{"compound": "L21 YPd₂Sn", "experiment": "a = 6.716 Å (polycrystal, powder X-ray diffraction)", "method": "RPBE", "remark": "the lattice has imaginary phonons at 295 K in one or more functionals", "cell parameter a [Å]": 6.863}
{"compound": "polar Pca2₁ orthorhombic ZrO₂", "system": "cell relaxed to zero stress", "method": "DFT-r2SCAN", "a-axis lattice constant [Å]": 5.286, "lattice parameter b [Å]": 5.072, "c [Å]": 5.097}
{"compound": "wurtzite AlN with Be on 4.17% of the cation sites and Sn on 4.17% of the cation sites", "system": "stress-free, one quasi-random Al44Be2Sn2N48 cell", "method": "DFT-r2SCAN", "remark": "not checked against measurements", "a-axis lattice constant [Å]": 3.113, "c [Å]": 4.992}
{"compound": "perovskite-type SrZrO₃", "system": "biaxially strained (001) film, ε = +2%, Pnma structure, pseudocubic axes apc ≤ bpc", "method": "DFT (LDA)", "remark": "not checked against measurements", "a-axis lattice constant [Å]": 4.136, "b [Å]": 4.136, "lattice constant c [Å]": 3.999, "V/f.u. [Å³]": 68.41, "mean metal–anion–metal bridging angle between octahedra [degrees]": 154.9}
{"compound": "zinc blende GaN co-doped with 25% Mg and 25% Hf on the cation sites", "system": "no applied stress, one SQS realization with cell contents Ga₂₄Mg₁₂Hf₁₂N₄₈", "method": "DFT (LDA)", "remark": "not checked against measurements", "a-axis lattice constant [Å]": 4.614}
{"compound": "ZB GaN containing germanium dopants on 12.5% of cation sites and compensating cation vacancies at a site fraction of 4.17%", "system": "no applied stress, one SQS realization with cell contents Ga₄₀Ge₆N₄₈", "method": "DFT-PBEsol", "remark": "not checked against measurements", "a-axis lattice constant [Å]": 4.490}
{"compound": "Tl₂PdSe₂", "space_group": "Pbam", "system": "with b the longest axis and c the shortest", "method": "DFT-r2SCAN", "remark": "without dispersion, so weakly bound layers or chains may lie too far apart", "cell parameter a [Å]": 6.117, "b [Å]": 11.523, "lattice constant c [Å]": 3.709}
{"compound": "Pca2₁ Hf₀.₅Zr₀.₅O₂ with 18.8% Yb on cation sites, compensated by vacancies on 4.69% of O sites", "system": "no applied stress, one SQS realization with cell contents Hf₁₃Zr₁₃Yb₆O₆₁", "method": "DFT-r2SCAN", "remark": "not checked against measurements; the polar phase is strongly distorted", "a-axis lattice constant [Å]": 5.256, "lattice parameter b [Å]": 5.095, "c [Å]": 5.138}
{"compound": "layered hexagonal (held flat) AlN with Mg on 4.17% of the cation sites and Sn on 4.17% of the cation sites", "system": "stress-free, one quasi-random Al44Mg2Sn2N48 cell", "method": "DFT-PBEsol", "remark": "not checked against measurements", "a-axis lattice constant [Å]": 3.326, "c [Å]": 4.194}
{"compound": "wurtzite Al0.67Sc0.33N with Y on 8.33% of the cation sites", "system": "(0001) film at -1% biaxial strain, one quasi-random Al28Sc16Y4N48 cell", "method": "DFT (LDA)", "remark": "not checked against measurements", "a-axis lattice constant [Å]": 3.277, "c [Å]": 5.006}
{"compound": "Zn+Ta co-substituted rocksalt GaN (cation-site fractions: 8.33% Zn, 4.17% Ta)", "system": "no applied stress, one SQS realization with cell contents Ga₄₂Zn₄Ta₂N₄₈", "method": "r²SCAN+rVV10", "remark": "not checked against measurements", "a-axis lattice constant [Å]": 4.235}
{"compound": "Zn and Si co-doped wurtzite AlN (8.33% and 8.33% of cation sites, respectively)", "system": "(0001) film, -1% epitaxial strain, one Al₄₀Zn₄Si₄N₄₈ SQS supercell", "method": "DFT-r2SCAN", "remark": "not checked against measurements", "a-axis lattice constant [Å]": 3.074, "c [Å]": 5.022}
{"compound": "LuCoGe₂", "space_group": "Cmcm", "system": "a < c < b", "method": "DFT-r2SCAN", "cell parameter a [Å]": 4.034, "b [Å]": 16.510, "lattice constant c [Å]": 4.057}
{"compound": "layered hexagonal (held flat) AlN with Y on 16.7% of the cation sites", "system": "clamped to the wurtzite phase's (0001) plane at -2% biaxial strain, one quasi-random Al40Y8N48 cell", "method": "DFT (LDA)", "remark": "not checked against measurements", "a-axis lattice constant [Å]": 3.142, "c [Å]": 4.751}
{"compound": "L12 Cu₃Au", "experiment": "a = 3.75 Å (L1_2)", "method": "RPBE", "cell parameter a [Å]": 3.822}
{"compound": "Be-doped rock-salt MgO (4 Be replacing Mg in 16 formula units)", "system": "one quasi-random cell, (111) film clamped to the lattice of VN, space group P1, pseudocubic axes a ≤ b ≤ c", "method": "DFT-PBEsol", "remark": "not checked against measurements; for one orientation of the dopants", "a-axis lattice constant [Å]": 4.092, "b [Å]": 4.109, "lattice constant c [Å]": 4.189, "V/f.u. [Å³]": 17.59, "maximum absolute deviation of the lattice angles α, β, γ from 90° [degrees]": 2.4}
{"compound": "AgBiO3", "space_group": "R-3", "method": "DFT-r2SCAN", "lattice parameter a (hexagonal setting) [Å]": 5.682, "c-axis length of the hexagonal unit cell [Å]": 15.785}
{"compound": "wurtzite ZnO with Li on 8.33% of the cation sites and compensating vacancies on 4.17% of the O sites", "system": "stress-free, one quasi-random Zn44Li4O46 cell", "method": "DFT-HSE06", "remark": "not checked against measurements", "a-axis lattice constant [Å]": 3.254, "c [Å]": 5.230}
{"compound": "GaN with 16.7% cation-site B doping in the layered-hexagonal (h-BN-type) phase, layers held planar", "system": "εxx = εyy = -2% referred to the wurtzite phase's (0001) plane, one SQS realization, Ga₄₀B₈N₄₈", "method": "DFT (LDA)", "remark": "not checked against measurements", "a-axis lattice constant [Å]": 2.988, "c [Å]": 5.663}
{"compound": "wurtzite Al₀.₆₇Sc₀.₃₃N containing 8.33 at.% lutetium relative to total cations", "system": "no applied stress, one SQS realization with cell contents Al₂₈Sc₁₆Lu₄N₄₈", "method": "r²SCAN+rVV10", "remark": "not checked against measurements", "a-axis lattice constant [Å]": 3.319, "c [Å]": 5.005}
{"compound": "layered hexagonal (held flat) AlN with Gd on 33.3% of the cation sites", "system": "clamped to the wurtzite phase's (0001) plane at -1% biaxial strain, one quasi-random Al32Gd16N48 cell", "method": "r²SCAN+rVV10", "remark": "not checked against measurements", "a-axis lattice constant [Å]": 3.316, "c [Å]": 5.237}
{"compound": "AlN with 8.33% cation-site B doping in the layered-hexagonal (h-BN-type) phase, layers held planar", "system": "εxx = εyy = +3% referred to the wurtzite phase's (0001) plane, one SQS realization, Al₄₄B₄N₄₈", "method": "DFT-r2SCAN", "remark": "not checked against measurements", "a-axis lattice constant [Å]": 3.157, "c [Å]": 4.386}
{"compound": "Ca and Ti co-doped wurtzite AlN (8.33% and 8.33% of cation sites, respectively)", "system": "(0001) film, -2% epitaxial strain, one Al₄₀Ca₄Ti₄N₄₈ SQS supercell", "method": "r²SCAN+rVV10", "remark": "not checked against measurements", "a-axis lattice constant [Å]": 3.116, "c [Å]": 5.096}
{"compound": "Li+Zr co-substituted rocksalt GaN (cation-site fractions: 4.17% Li, 8.33% Zr)", "system": "no applied stress, one SQS realization with cell contents Ga₄₂Zr₄Li₂N₄₈", "method": "DFT-PBEsol", "remark": "not checked against measurements", "a-axis lattice constant [Å]": 4.267}
{"compound": "Cu3Au-type TiPt₃", "experiment": "a = 3.916 Å (experimental value quoted from earlier literature)", "method": "DFT-r2SCAN", "cell parameter a [Å]": 3.921}
{"compound": "LaNiAsO", "space_group": "P4/nmm", "experiment": "a = 4.123, c = 8.188 Å (powder, X-ray diffraction)", "method": "DFT-r2SCAN", "cell parameter a [Å]": 4.101, "lattice constant c [Å]": 8.291}
{"compound": "polar orthorhombic (Pca21) Hf0.5Zr0.5O2 with Ce on 9.38% of the cation sites", "system": "stress-free, one quasi-random Zr15Hf14Ce3O64 cell", "method": "DFT-r2SCAN", "a-axis lattice constant [Å]": 5.295, "lattice parameter b [Å]": 5.092, "c [Å]": 5.123}
{"compound": "layered hexagonal (held flat) GaN with Gd on 25% of the cation sites", "system": "stress-free, one quasi-random Ga36Gd12N48 cell", "method": "r²SCAN+rVV10", "remark": "not checked against measurements", "a-axis lattice constant [Å]": 3.484, "c [Å]": 4.843}
{"compound": "zinc blende AlN co-doped with 4.17% Sr and 4.17% Sn on the cation sites", "system": "no applied stress, one SQS realization with cell contents Al₄₄Sr₂Sn₂N₄₈", "method": "DFT-PBEsol", "remark": "not checked against measurements", "a-axis lattice constant [Å]": 4.445}
{"compound": "zinc blende AlN co-doped with 16.7% Ca and 8.33% V on the cation sites", "system": "no applied stress, one SQS realization with cell contents Al₃₆Ca₈V₄N₄₈", "method": "r²SCAN+rVV10", "remark": "not checked against measurements", "a-axis lattice constant [Å]": 4.511}
{"compound": "layered hexagonal (held flat) Al0.75Sc0.25N with Ca on 2.08% of the cation sites and Hf on 2.08% of the cation sites", "system": "stress-free, one quasi-random Al34Sc12HfCaN48 cell", "method": "DFT (LDA)", "remark": "not checked against measurements", "a-axis lattice constant [Å]": 3.397, "c [Å]": 4.233}
{"compound": "rock salt-type ZnO:Be (8.33% of cations)", "system": "no applied stress, one SQS realization with cell contents Zn₄₄Be₄O₄₈", "method": "DFT-r2SCAN", "remark": "not checked against measurements", "a-axis lattice constant [Å]": 4.261}